Simulation summary

DFT (r2SCAN) predicts that CsCuC2 (P42/mmc) has a computed band gap of 1.81 eV.

PET-OMAD-S (machine-learned potential) predicts that hcp Pt (P63/mmc) has an atomic volume of 15.1 Å³ per atom. When Pt (Fm-3m) is measured, the volume is 15.09 Å³/atom (diffraction).

DFT (LDA) predicts that rhombohedral As4 Ga3 In2 Sb1 (R3m) has an atomic volume of 25.5 Å³ per atom.

r2SCAN+D3(BJ) predicts that monoclinic P2 S1 Se2 (C2/m) has a ΔHf of -0.03 eV/atom.

hybrid DFT (HSE06) predicts that monoclinic La3 P2 S1 (C2/m) has a DOS within ~0.4 eV of EF of 0.243 states/eV per atom.

hybrid DFT (HSE06) gives Sr4SnSe5 (R-3m) a ΔHf of -1.87 eV/atom.

DFT (PBEsol) predicts that RuCoAl (Cmcm) (-1.6% biaxial strain in the (001) plane) has an atomic volume of 12.2 Å³ per atom.

r2SCAN+SOC gives tetragonal Hf2 In5 Li4 Zn1 (I4/mmm) a ΔHf of -0.27 eV/atom.

DFT (LDA) predicts that CuAu-ordered GaAlN2 (P-4m2) (at 4 GPa) has an atomic volume of 10.5 Å³ per atom.

DFT (PBEsol) gives monoclinic Ag2 Au3 Cu1 (C2/m) a mean Ag–neighbor distance (12 nearest neighbors) of 2.835 Å.

HSEsol gives tetragonal Cs1 Rb3 Se2 (P-4m2) a C13 of 10.12 GPa, a C33 of 26.40 GPa, a C44 of 5.62 GPa, a ν_VRH of 0.315, a longitudinal wave speed cL in a polycrystal of 2.640 km s⁻¹ and a transverse wave speed cT in a polycrystalline solid of 1.373 km s⁻¹.

PET-MAD-S 1.6+D3(BJ) (machine-learned potential) gives TiSn3S3Se5 (P3m1) (+1.6% uniaxial strain along [1-100], other dimensions held) a softest optical mode frequency at q = 0 (negative if unstable) of 15.61 cm^-1.